Computed values

Calculations on RuNiGeSi (P2<sub>1</sub>, No. 4) (uniaxial strain ∥ [010]: -1%) with PBEsol yield a calculated bandgap of 0.0 eV.

With PBE, we obtain for δ-tantalum nitride a volume per atom of 11 Å³/atom. Experimentally, TaN (P6/mmm) has a volume of 11.31 Å³/atom (diffraction).

Calculations on delta′-niobium nitride (P6<sub>3</sub>/mmc, No. 194) with SCAN yield a volume per atom of 11 Å³/atom. Measurements on it find a volume of 10.55 Å³/atom (diffraction).

Calculations on aluminum nitride (P6<sub>3</sub>/mmc, No. 194) with HSE06@PBE yield a calculated E<sub>g</sub>^dir of 3.826 eV. When AlN (F-43m) is measured, the smallest direct gap is 5.93 eV (film, spectroscopic ellipsometry).

Calculations on ordered Ga<sub>0.75</sub>Al<sub>0.25</sub>Sb (Cm, No. 8) ((001) plane strained biaxially by -1.2%) with PBEsol+D3(BJ) yield a calculated bandgap of 0.4 eV.

With r2SCAN, we obtain for KInHf2O6 (P4/mmm) a volume per atom of 13 Å³/atom.

Calculations on HfV<sub>5</sub>CN<sub>5</sub> (P3m1, No. 156) ((0001) plane strained biaxially by -1.2%) with GFN1-xTB (tight binding) (remark: doubtful: it relaxed to a cell whose proportions differ from the given one's by over 8%) yield an E<sub>strain</sub> of 2.252 meV per atom and a half-trace of the in-plane stress tensor (compression negative) of -4.172 GPa.

With PBE+U, we obtain for Li<sub>3</sub>Ti<sub>4</sub>Cr<sub>2</sub>O<sub>13</sub> (C2/m, No. 12) a volume per atom of 12 Å³/atom.

With PBEsol, we obtain for B1 zinc oxide (biaxially strained by +1.6% in the (001) plane, cell otherwise fixed) a nearest-neighbor distance averaged over all atoms of 2.137 angstrom, a shortest bond length from O to its first coordination sphere of 2.137 angstrom and a distance from oxygen to the furthest atom in its first coordination sphere of 2.171 angstrom.

With r2SCAN+rVV10, we obtain for Pt<sub>3</sub>Al (Pm-3m, No. 221) ((001) plane strained biaxially by -1.6%) a density of states N(E) averaged over approximately E<sub>F</sub> ± 0.2 eV of 0.635 states/eV per atom and a Fermi-surface average of v<sub>F</sub> of 4.043 10⁵ m/s.

With r2SCAN, we obtain for a sheet of tungsten diselenide a min. optical phonon freq. at Γ (imag. as negative) of 173.5 1/cm.

With MACE-MPA-0 (machine-learned potential), we obtain for InGa<sub>7</sub>P<sub>5</sub>As<sub>3</sub> (Cm, No. 8) (+2% [010] uniaxial strain, lateral dimensions fixed) an E<sub>strain</sub> of 3.587 meV per atom and a σ<sub>uniaxial</sub> (tensile > 0) of 2.495 GPa.